Calculated properties

SnGe2 (Cmcm), (001) face, H-terminated 6.9 Å slab | PBEsol | density of states within about 0.2 eV of the Fermi level: 0.044 states/eV per atom
RbNa2AuO2 (Pnnm), Li-for-Na substitution, on 1 of 16 sublattice sites | r2SCAN | lattice constant a: 5.606 Å | lattice constant b: 9.849 Å | lattice constant c: 4.027 Å | mean distance from the doped site to its 3 nearest neighbours: 2.004 Å | change in volume per atom: -1.376 %
GaAlP2 (R-3m), (11-20) surface, 7.7 Å film | PBEsol | ionization potential: 5.26 eV
Sr2H2BrI (P4mm), Te-for-I substitution, on 1 of 8 sublattice sites | r2SCAN (remark: doubtful) | largest spin moment on one atom: 0.594 μB
Hf3Se4 (C2/m), (110) face, slab thickness = 13.7 Å | HSE06 | work function: 4.07 eV
Ca2Pb (dicalcium plumbide) (Pnma), (100) face, slab thickness = 11.0 Å | r2SCAN | calculated smallest direct gap: 0.860 eV [expt.: bulk Ca2Pb (Pnma): band gap 0.46 eV (temperature dependence of resistivity)]
tetragonal SiS2 (I-42d), Ge substituting for Si, 1 in 16 | HSE06 | substitution energy: 0.98 eV
UBiTe (P4/nmm), (100) face, slab thickness = 4.3 Å | vdW-DF2 | calculated band gap: 0.00 eV